DFT results

[PBE+D3(BJ)] BiSbSeTe2 (space group R3m), +1.5% biaxial strain in the (0001) plane: atomic volume = 31 A^3/atom
[DFT (PBEsol)] Ti2PtCo (space group P4/mmm, No. 123): theoretical density = 10.34 g cm⁻³, average nearest-neighbor distance = 2.623 Å, unit cell dimension a = 3.180 Å, unit cell dimension c = 5.556 Å, mean distance between the cobalt site and the 14 closest atoms = 2.792 Å
[r2SCAN meta-GGA] SnHfSi2O8 (space group Pm), Pm order with 44% unlike pairs (remark: doubtful: a label or description may not fit the structure that was computed): energy relative to the Pm ordering with 22% unlike pairs = -0.002 meV per atom
[DFT (PBE)] AgIn2 (space group I4/mmm, No. 139), 0.5 GPa: volume strain εV = -1.027 %
[PBE+D4] In2SeS (space group P-6m2, No. 187): computed electronic band gap = 0.4 eV
[r2SCAN meta-GGA] TiSnS2Se2, two-dimensional (2D) nanosheet (remark: doubtful): work function Φ = 6.2 eV
[PET-OMAD-S (machine-learned potential)] GaBP2 (space group R3m): bulk modulus B0 = 108 GPa
[r2SCAN meta-GGA] rock-salt chromium mononitride (space group Fm-3m, No. 225), under uniaxial strain of -1% in the [111] direction (remark: not the ground state): magnetic moment per atom = 1.5 Bohr magnetons per atom
[DFT (PBEsol)] potassium trisulfide (space group Pnma, No. 62): E_f = -0.8 eV per atom; vs lab value: K2S3 (Cmc21): formation enthalpy -467.3 kJ/mol, or -0.9687 eV/atom (powder, 298.15 K, National Bureau of Standards selected value from evaluated thermochemical measurements)
[DFT (PBEsol)] B-niobia (space group C2/c, No. 15): atomic volume = 12 A^3/atom; vs lab value: volume 11.91 Å³/atom (diffraction)
[HSE06 hybrid DFT] LiBaP (space group P-62m), +2.4% biaxial strain in the (0001) plane: computed minimum vertical band gap = 1.335 eV
[DFT (PBE)] cubic perovskite KMgF3 (space group Pm-3m), +2.4% biaxial strain in the (001) plane: theoretical density = 2.920 g cm⁻³, average nearest-neighbor distance = 2.201 Å, minimum distance from Mg to its nearest neighbors = 1.994 Å, maximum distance from Mg to its first-shell neighbors = 2.072 Å, out-of-plane strain normal to (001) = -1.415 %; vs lab value: unstrained KMgF3 (Pm-3m): density 3.2 g/cm³
[PET-OMat-S (machine-learned potential)] MnFe6Pt2Pd (space group P4mm): Hill shear modulus = 68.32 GPa, E_VRH = 181.1 GPa, elastic modulus C11 = 267.9 GPa, elastic modulus C12 = 101.8 GPa, elastic modulus C13 = 151.0 GPa, elastic modulus C33 = 213.0 GPa
[PET-OMat-S (machine-learned potential)] Mn7Co (space group Pmmm, No. 47) (remark: without LO-TO splitting): ω_max(Γ) = 268 cm⁻¹
[DFT (PBEsol)] HfMoPt8 (space group P-1, No. 2), under uniaxial strain of -2.4% in the [001] direction: maximum distance from Mo to its first-shell neighbors = 2.809 Å, ⟨ε⊥⟩ = 0.826 %
[r2SCAN meta-GGA] MnFeP2Se6, two-dimensional (2D) nanosheet: N(E) within ~0.2 eV of EF = 0.477 states/eV per atom, spin polarization near EF = -47.40 %, largest single-site spin moment (m_max) = 4.280 μ_B